Calculated properties

crystal; space group; case; theory; remark; V/N [Å3/atom]; expt.
YSnPI₂; P6̄m2, hexagonal; at 6 GPa; rVV10; -; 34; -
ordered Hf₀.₅Zr₀.₅Se₁.₅Te₀.₅; P3m1, trigonal; -; rev-vdW-DF2; -; 26; -
SiO₂ (silica); C222₁, orthorhombic; +2% biaxial strain in the (001) plane; non-SCC DFTB (tight binding); -; 14; unstrained SiO2 (C2221): volume 15.08 Å³/atom (diffraction)
Na₃AlCSe; Ima2, orthorhombic; -2% biaxial strain in the (001) plane; PBEsol; -; 20; -
Li₃Fe₃TeO₈; R3̄m, rhombohedral; +0.8% uniaxial strain along [0001]; CHGNet 0.3.0 (machine-learned potential); -; 11; -
SnSi3Ge4; Amm2; +2.4% biaxial strain in the (001) plane; PET-OMAD-S (machine-learned potential); -; 23; -
CoNiSi; F-43m; -; r²SCAN; -; 13; -
CoRuAl₂; P4/mmm, tetragonal; -1.5% uniaxial strain along [001]; PBEsol; -; 12; -
V₃MoO₆; R3, rhombohedral; -1.2% uniaxial strain along [0001]; PBE; doubtful; 10; -
B1 cadmium oxide; -; -; PBE; -; 13; volume 12.94 Å³/atom (diffraction)
TaNSe; P21/c; +1.6% uniaxial strain along [010]; PBEsol; -; 14; -
fluorite-type CoSi2; Fm-3m; -; PET-OMat-S (machine-learned potential); -; 13; volume 12.87 Å³/atom (diffraction)
MnNi; Amm2, orthorhombic; -; LDA; -; 10; MnNi (P4/mmm): volume 11.89 Å³/atom (diffraction)
NiAs-type titanium arsenide; P6₃/mmc, hexagonal; -0.8% biaxial strain in the (0001) plane; MS2; -; 17; -
W3Re; Immm; -; PBEsol; -; 15; -
tetragonal strontium titanate; -; -; MACE-MPA-0 (machine-learned potential); -; 12; volume 11.84 Å³/atom (diffraction)